Simulation summary

Q: What does r2SCAN give for GaMgPd4Zn2 [Amm2, orthorhombic]?
A: The volumetric mass density is 9.344 g/cm3, the avg. NN distance r_NN is 2.651 Å, the unit cell dimension a is 6.858 Å, the length of lattice vector b is 5.813 Å and the lattice constant c is 17.40 Å.

Q: What does HSE06 give for InSiZr6 [P-6m2, hexagonal] (remark: doubtful: it includes the strain energy of another functional's geometry)?
A: The ΔE_f is -0.3 eV per atom.

Q: What does LDA give for ordered PbS0.5Se0.5 [P3m1, trigonal]?
A: The calculated lowest direct bandgap is 1.117 eV.
Experiment gives PbS0.5Se0.5 (alloy, Fm-3m) a band gap of 0.33 eV (300 K).

Task: estimate the MACE-MPA-0 (machine-learned potential) result for AlCNNb [C2/m, monoclinic].
Answer: bulk modulus 246 GPa